Calculated properties

Task: estimate the DFT (LDA) result for gamma-AgI (initial structure: I-4m2).
Answer: energy difference ΔE with respect to the wurtzite phase -0.10 meV atom⁻¹

Q: What does DFT-r2SCAN give for BaSrZr₂O₆ (Pmm2)?
A: The m_e* is 0.60 m_0.

Task: estimate the DFT-PBE result for InOF (Fddd) (+0.75% biaxial strain in the (010) plane).
Answer: cell parameter a 7.195 Å, b 8.411 Å, lattice parameter c 10.40 Å, mass per unit volume 6.325 g/cc, average distance from each atom to its closest neighbor 2.166 Å and minimum first-shell distance around F 2.154 Å
Measurements on InOF (Fddd) find a = 7.039, b = 8.356, c = 10.186 Å (diffraction, on the paper's own axes). Measurements on unstrained InOF (Fddd) find a density of 6.6 g/cm³.

Q: What does MACE-MPA-0 (machine-learned potential) give for CoNiSi₂Sb₂ (R3m) (remark: without LO-TO splitting)?
A: The ω_max(Γ) is 272 cm-1.

Q: What does DFT-PBEsol give for LuNiP (F-43m) (remark: without LO-TO splitting)?
A: The ω_max(Γ) is 252 cm-1.

Task: estimate the DFT-PBEsol result for In2Sb2PAs3 (Pmm2).
Answer: atomic volume 23 Å³/atom

Task: estimate the SevenNet-l3i5 (machine-learned potential) result for Zn₃SiO₅ (R3m).
Answer: lowest zone-center optical phonon frequency (negative if imaginary) -66.75 cm-1

Q: What does DFT-PBEsol give for Cs2TiCl3Br3 (R3m) (at 3 GPa)?
A: The atomic volume is 27 Å³/atom.

Q: What does HSE06@PBE give for Cs3GaCl6 (Fm-3m)?
A: The theoretical electronic band gap is 5.2 eV.

Task: estimate the MACE-MPA-0 (machine-learned potential) result for Pb₂HfGeN₄ (Cm).
Answer: atomic volume 17 Å³/atom

Q: What does DFT (LDA) give for GeHf₃C₃Sn (P3m1)?
A: The electronic DOS in a window of about ±0.2 eV centered on the Fermi energy is 0.286 states/eV per atom.

Q: What does DFT (LDA) give for InLiO (P4/mmm)?
A: The E_form is -1.4 eV atom⁻¹.